Computed values

crystal & space group & case & observed & theory & remark & result \\
\hline
monoclinic NiAuSn6Bi2 & C2, #5 & ε_biax = -0.75% in the (010) plane & - & PBEsol & - & DOS near EF (about ±0.2 eV) 0.459 states/eV per atom; half-trace of the in-plane stress tensor (compression negative) -0.884 GPa \\
cubic Al3In & Pm-3m, #221 & biaxially strained by +1.5% in the (111) plane, cell otherwise fixed & - & PBE & - & avg. NN distance rNN 3.022 Å; d_min(In–first shell) 3.022 Å; d_max from In to its first coordination shell 3.052 Å \\
rhombohedral K2Si3C & R32, #155 & - & - & PBE & - & ρ_calc 1.702 g/cc; avg. NN distance rNN 2.352 Å; cell parameter a 8.681 Å; unit cell dimension c 15.65 Å; K-site bond distance averaged over the first neighbor shell 3.823 Å \\
orthorhombic In2TeS & Ima2, #46 & - & - & r2SCAN & - & cell volume per atom 30 Å^3/atom \\
hexagonal TaHfC2 & P-6m2, #187 & - & - & revTPSS & - & DOS near EF (about ±0.4 eV) 0.367 states/eV per atom \\
BiAsSe2Te & - & sheet & - & PBEsol & - & computed bandgap 0.9 eV \\
orthorhombic TiYAl2O6 & Imm2, #44 & - & - & PBE & - & Debye characteristic temperature from elastic data 605.1 K \\
rhombohedral GaInAsN & R3m, #160 & - & - & SCAN & - & DOS near EF (about ±0.2 eV) 0.273 states/eV per atom \\
In4SbP3 & P-43m & - & - & PET-OMAD-S (machine-learned potential) & - & cell volume per atom 28 Å^3/atom \\
cubic CoNiSi & F-43m, #216 & - & - & PET-OMat-S (machine-learned potential) & - & longitudinal wave speed cL in a polycrystal 5.452 km s⁻¹; polycrystalline shear wave velocity 1.762 km s⁻¹; Debye characteristic temperature from elastic data 255.2 K \\
trigonal LaGaTe3 & P3m1, #156 & - & - & PBE+D3(BJ) & - & lowest zone-centre optic mode frequency (negative when imaginary) 25.41 cm-1 \\
cubic CaS & Fm-3m, #225 & at the lattice parameters of CaSe & unstrained CaS (Fm-3m): highest zone-centre phonon 229 cm⁻¹ (single crystal, infrared reflection) & PBE & without LO-TO splitting & highest optical phonon frequency at Γ 152 cm-1 \\